Calculated properties

Q: What does PBE give for orthorhombic Li2VCl4 (space group Imma)?
A: The largest site-resolved magnetic moment is 2.40 Bohr magnetons, the net magnetization is 0.00 T and the FM stabilisation energy against the most favourable competing order is -28 meV per magnetic atom.

Q: What does r²SCAN+U give for monoclinic Na2Mn4Cl11 (space group C2/m) (remark: the magnetic order is undecided)?
A: The largest site-resolved magnetic moment is 4.42 Bohr magnetons, the net magnetization is 0.55 T, the absolute spin polarisation at the Fermi level is 100 % and the FM stabilisation energy against the most favourable competing order is 1 meV per magnetic atom.

Task: estimate the PBE result for cubic FeNi6Ga (space group Fm-3m).
Answer: largest site-resolved magnetic moment 2.91 Bohr magnetons, net magnetization 0.72 T, absolute spin polarisation at the Fermi level 52 % and FM stabilisation energy against the most favourable competing order 145 meV per magnetic atom

Task: estimate the r2SCAN result for LaMn4Sn2 (space group Cmmm).
Answer: largest site-resolved magnetic moment 3.94 Bohr magnetons, net magnetization 0.00 T and absolute spin polarisation at the Fermi level 0.0 %

Task: estimate the r²SCAN+U result for monoclinic LiGdTi2O6 (space group P2_1/m) (remark: the magnetic order is undecided).
Answer: largest site-resolved magnetic moment 6.87 Bohr magnetons, net magnetization 0.00 T and FM stabilisation energy against the most favourable competing order 0.0 meV per magnetic atom

In experiments on MnF2 (rutile, P42/mnm), the ordered moment is 5 μB (for Mn).
Q: What does r²SCAN+U give for tetragonal MnF2 (space group P4_2/nmc)?
A: The largest site-resolved magnetic moment is 4.31 Bohr magnetons, the net magnetization is 0.00 T and the FM stabilisation energy against the most favourable competing order is -8 meV per magnetic atom.

Q: What does r²SCAN+rVV10 give for rhombohedral MnNi3Be4 (space group R-3m)?
A: The largest site-resolved magnetic moment is 2.99 Bohr magnetons, the net magnetization is 0.00 T, the absolute spin polarisation at the Fermi level is 0.0 % and the FM stabilisation energy against the most favourable competing order is -17 meV per magnetic atom.

Task: estimate the r2SCAN result for hexagonal K2OsO4 (space group P-62m).
Answer: largest site-resolved magnetic moment 0.62 Bohr magnetons, net magnetization 0.00 T and FM stabilisation energy against the most favourable competing order -183.7 meV per magnetic atom

Task: estimate the r²SCAN+U result for Ca3Mn2O7 (space group Cmc21).
Answer: largest site-resolved magnetic moment 2.52 Bohr magnetons, net magnetization 0.00 T and FM stabilisation energy against the most favourable competing order -25 meV per magnetic atom

Q: What does r²SCAN+U give for tetragonal Pb2VTcO6 (space group P4/nbm)?
A: The largest site-resolved magnetic moment is 1.43 Bohr magnetons, the net magnetization is 0.00 T and the FM stabilisation energy against the most favourable competing order is -175 meV per magnetic atom.

Measurements on Sr2FeMoO6 (I4/m) find a saturation magnetisation of 0.25 T (298 K).
Q: What does r²SCAN+U give for tetragonal Sr2FeMoO6 (space group I4/m)?
A: The largest site-resolved magnetic moment is 3.95 Bohr magnetons, the net magnetization is 0.38 T and the absolute spin polarisation at the Fermi level is 100 %.

Task: estimate the r2SCAN result for monoclinic ordered CoAs0.25P0.75 (space group Pm).
Answer: largest site-resolved magnetic moment 0.36 Bohr magnetons, net magnetization 0.15 T, absolute spin polarisation at the Fermi level 50 % and FM stabilisation energy against the most favourable competing order 11 meV per magnetic atom

Task: estimate the r2SCAN result for Sr3PrMn4O12 (space group Amm2) (remark: 4f moments left out).
Answer: largest site-resolved magnetic moment 2.64 Bohr magnetons, net magnetization 0.00 T, absolute spin polarisation at the Fermi level 0.0 % and FM stabilisation energy against the most favourable competing order -19 meV per magnetic atom

Task: estimate the r2SCAN result for hexagonal K3Na3TcAs3O (space group P6_3mc).
Answer: largest site-resolved magnetic moment 0.82 Bohr magnetons, net magnetization 0.08 T and FM stabilisation energy against the most favourable competing order 1.7 meV per magnetic atom

Q: What does r2SCAN give for monoclinic CrBr2 (space group C2/m)?
A: The largest site-resolved magnetic moment is 3.54 Bohr magnetons, the net magnetization is 0.00 T and the FM stabilisation energy against the most favourable competing order is -14 meV per magnetic atom.

Q: What does r2SCAN give for Co2Ni (space group Pnma)?
A: The largest site-resolved magnetic moment is 2.01 Bohr magnetons, the net magnetization is 1.59 T, the absolute spin polarisation at the Fermi level is 68 % and the FM stabilisation energy against the most favourable competing order is 135 meV per magnetic atom.

Q: What does r²SCAN+U give for monoclinic Ac2MnVO6 (space group C2/m)?
A: The largest site-resolved magnetic moment is 4.12 Bohr magnetons, the net magnetization is 0.00 T and the FM stabilisation energy against the most favourable competing order is -4 meV per magnetic atom.

Task: estimate the r2SCAN result for Cr3NiB6 (space group Amm2).
Answer: largest site-resolved magnetic moment 1.90 Bohr magnetons, net magnetization 0.32 T and absolute spin polarisation at the Fermi level 7 %

Q: What does r2SCAN give for inverse Heusler Fe2RhSi?
A: The largest site-resolved magnetic moment is 3.02 Bohr magnetons, the net magnetization is 1.24 T, the absolute spin polarisation at the Fermi level is 32 % and the FM stabilisation energy against the most favourable competing order is 84 meV per magnetic atom.

Q: What does PBE give for La2PuCu2 (space group P4/mbm)?
A: The largest site-resolved magnetic moment is 5.45 Bohr magnetons, the net magnetization is 0.00 T, the absolute spin polarisation at the Fermi level is 0.0 % and the FM stabilisation energy against the most favourable competing order is -50 meV per magnetic atom.

Experiment gives KFeCl3 (Pnma) an ordered moment of 4.1 μB (for Fe, 4.2 K, neutron powder diffraction).
Task: estimate the PBE result for KFeCl3 (space group Pnma).
Answer: largest site-resolved magnetic moment 3.39 Bohr magnetons, net magnetization 0.00 T and FM stabilisation energy against the most favourable competing order -6 meV per magnetic atom

Task: estimate the r2SCAN result for CeAu2Cd (space group Fm-3m).
Answer: largest site-resolved magnetic moment 0.98 Bohr magnetons, net magnetization 0.15 T, absolute spin polarisation at the Fermi level 16 % and FM stabilisation energy against the most favourable competing order 0.0 meV per magnetic atom

Q: What does r2SCAN give for tetragonal RaGdMn2O5 (space group P4/mmm)?
A: The largest site-resolved magnetic moment is 6.90 Bohr magnetons and the absolute spin polarisation at the Fermi level is 2 %.

Q: What does r²SCAN+rVV10 give for monoclinic Bi2MnO3F3 (space group P2_1)?
A: The largest site-resolved magnetic moment is 3.15 Bohr magnetons, the net magnetization is 0.00 T and the FM stabilisation energy against the most favourable competing order is -1 meV per magnetic atom.